Computed values

crystal & symmetry & system & experiment & theory & result \\
\hline
(11-20)-oriented rhombohedral Zn16Al15Ge2As15S16 surface & R3m & - & - & r2SCAN meta-GGA & surface energy 0.65 J/m² \\
orthorhombic Ba2LuH3O2 & Cccm & - & - & an estimate of Ce³⁺'s light (r²SCAN+U ΔSCF and a learned potential's force constants, scaled to measurement) & estimated energy of Ce³⁺'s 5d-4f emission 1.76 eV \\
rhombohedral ScInSi2Se6 & R3 & - & - & r²SCAN+rVV10 & volume 24.7 Å³ per atom \\
trigonal Gd2UO6 & P-3m1 & - & - & HSE06 hybrid DFT & theoretical band gap 3.55 eV \\
monoclinic TlSbO4 & C2/c & - & - & r2SCAN meta-GGA & net moment 0.00 μB per atom \\
tetragonal Li3NdOTeSe & P4/nmm & - & - & r²SCAN+rVV10 & energy of formation -1.96 eV per atom \\
YPd3Ag2Hg & Cmmm & - & - & r2SCAN meta-GGA & energy of formation -0.47 eV per atom \\
PtTlPb & F-43m & (110) surface & - & r²SCAN+rVV10 & surface energy 0.77 J/m² \\
monoclinic GaAl2Te3 & C2/m & - & - & HSE06 hybrid DFT & theoretical least direct gap 2.10 eV \\
BiO2 & F-43m & - & BiO2 (P21/m): volume = 23.80 Å³/atom (298 K, diffraction) & r2SCAN meta-GGA & volume 14.4 Å³ per atom \\
trigonal Pb7EuTh8Cl48 & P-3 & - & - & r²SCAN+rVV10 & shear modulus 8 GPa; Young's modulus 21 GPa \\
SnV11S16 & P2/m & - & - & r2SCAN meta-GGA & shear modulus 52 GPa; Young's modulus 126 GPa \\